Simulation summary

compound & space group & system & theory & remark & result & lab value \\
\hline
In2B4N3P3 & Cm & - & DFT (PBEsol) & - & volume 12 Å³/atom & - \\
Ca2SbTaO6 & I4/m & - & r2SCAN meta-GGA & doubtful: it includes the strain energy of another functional's geometry & formation energy -2.6 eV/atom & - \\
tetragonal TiPbO$_{3}$ & P4mm, #99 & (110) in-plane biaxial strain of +1.6%, no out-of-plane cell relaxation & PBE0 & - & calculated band gap 3.7 eV & - \\
Mn4InAlB4 & Cmmm & +2.25% shear strain between [001] and [100] & DFT (PBEsol) & - & mean distance to the nearest neighbour 2.014 Å; shortest distance from B to its first shell of neighbours 1.714 Å; longest distance from B to its first shell of neighbours 1.762 Å & - \\
tetragonal strontium zinc hafnium oxide (SrZnHf$_{2}$O$_{6}$) & P4/mmm, #123 & - & DFT-LDA & - & formation energy -3.0 eV/atom & - \\
CdHgTe2 & P-4m2 & -1% uniaxial strain along [100] & DFT (PBEsol) & without LO-TO splitting & highest zone-center phonon 148 cm-1 & - \\
cubic copper cadmium phosphide (Cu$_{3}$Cd$_{3}$P$_{4}$) & P$\bar{4}$3m, #215 & - & PET-OMAD-S (machine-learned potential) & without LO-TO splitting & highest zone-center phonon 317 cm-1 & - \\
spinel ZnIn2O4 & Fd-3m & +2% uniaxial strain along [110], other dimensions held & PET-OMAD-S (machine-learned potential) & - & energy relative to the unstrained cell 3.435 meV/atom; uniaxial stress, positive in tension 4.268 GPa & - \\
Ba2HfRuO6 & P4/mmm & - & HSE03 & not the ground state; doubtful: the k-mesh, or the interpolation on it, may be too coarse & magnetic moment 0.2 μB/atom & - \\
orthorhombic PbSiO$_{4}$ & C222$_{1}$, #20 & - & DFT (PBE) & doubtful & hole mass (harmonic mean over directions) 3.709 m_e & - \\
monoclinic hafnium titanium silicide (HfTi$_{7}$Si$_{8}$) & Pm, #6 & -1% axial strain in the [010] direction & MACE-MPA-0 (machine-learned potential) & - & volume 15 Å³/atom & - \\
monoclinic gallium tantalum selenide (GaTaSe$_{4}$) & P2/m, #10 & - & PBE+D3(BJ) & - & lattice constant a 5.857 Å; lattice constant b 3.531 Å; lattice constant c 6.506 Å; density 6.995 g/cm³; mean distance to the nearest neighbour 2.558 Å; β of the conventional cell 91.67 ° & - \\
cubic barium strontium titanium oxide (BaSrTi$_{2}$O$_{6}$) & Fm$\bar{3}$m, #225 & (001)-plane biaxial strain: -4.5% & LDA+U & - & calculated smallest direct gap 2.132 eV & BaSrTi2O6 (alloy, Pm-3m): smallest direct gap = 3.96 eV (film, optical transmittance) \\
tetragonal InBSb$_{2}$ & P$\bar{4}$m2, #115 & - & HSE03 & - & calculated band gap 0.0 eV & - \\
Mo$_{3}$S$_{4}$Se$_{2}$ & - & 2D slab & MS2 & doubtful & ionization potential 5.6 eV & - \\
TiWCN & P3m1 & - & DFT-LDA & - & volume 10 Å³/atom & - \\
Na3Sb & Pmm2 & - & DFT (PBEsol) & - & volume 28 Å³/atom & Na3Sb (P63/mmc): volume = 29.48 Å³/atom (diffraction) \\
orthorhombic ZrGe$_{2}$SiO$_{8}$ & Cmmm, #65 & - & DFT (PBEsol) & - & lowest optical phonon at the zone centre (negative if imaginary) -66.99 cm⁻¹; mean electronic relative permittivity 4.535; long-wavelength refractive index (mean over directions) 2.130 & - \\
tetragonal HfTiCN & P4/mmm, #123 & (001)-plane biaxial strain: +1% & PET-OMat-S (machine-learned potential) & - & energy relative to the unstrained cell 3.622 meV/atom; mean in-plane stress, positive in tension 5.087 GPa & - \\
Hf2Nb2VC5 & R3m & at 3 GPa & PET-MAD-S 1.6 (machine-learned potential) & - & volume 11 Å³/atom & - \\
trigonal Ge$_{2}$SbAsTe$_{5}$ & P3m1, #156 & - & DFT-LDA & doubtful: the gap is so narrow that the bands may be inverted & hole mass (harmonic mean over directions) 0.038 m_e & - \\
rhombohedral SnSi$_{6}$C$_{7}$ & R3m, #160 & - & GFN1-xTB (tight binding) & - & electron effective mass 0.77 m_e & - \\
orthorhombic NbHg intermetallic & Pmma, #51 & - & SevenNet-l3i5 (machine-learned potential) & doubtful: it relaxed to a cell whose proportions differ from the given one's by over 8% & volume 19 Å³/atom & - \\
orthorhombic Ga$_{3}$As$_{2}$Sb & Imm2, #44 & - & PET-OMat-S (machine-learned potential) & - & bulk modulus 53 GPa & - \\
gallium selenide (GaSe) & - & 2D slab & DFT-LDA & - & electron affinity 3.9 eV & - \\
cubic Nd$_{4}$NiIn intermetallic & F$\bar{4}$3m, #216 & - & DFT (PBE) & - & volume 29 Å³/atom & - \\
triclinic SnSi$_{3}$Ge$_{4}$ & P1, #1 & Cm configuration, 42% heteroatomic pairs & DFT (PBE) & - & volume 24 Å³/atom & - \\
monoclinic W$_{4}$SSe$_{7}$ & Cm, #8 & +3% axial strain in the [100] direction & r²SCAN+rVV10 & - & calculated band gap 1.2 eV & - \\
monoclinic Ti$_{2}$WNbO$_{8}$ & Pm & - & DFT (PBEsol) & - & volume 11 Å³/atom & - \\
H$_{2}$MnO$_{2}$ & - & 2D slab, biaxially strained in plane by +2% & r2SCAN meta-GGA & - & largest spin moment on one atom 4.579 μB; energy relative to the unstrained cell 3.512 meV/atom; mean in-plane stress, positive in tension 1.557 N/m & - \\
MgGeNP & P3m1 & -1% uniaxial strain along [11-20] & LAK & - & electron effective mass 0.34 m_e & - \\
wurtzite AlSb & - & - & HSE06 hybrid DFT & - & calculated band gap 1.5 eV & AlSb (zincblende, F-43m): band gap = 1.58 eV (300 K) \\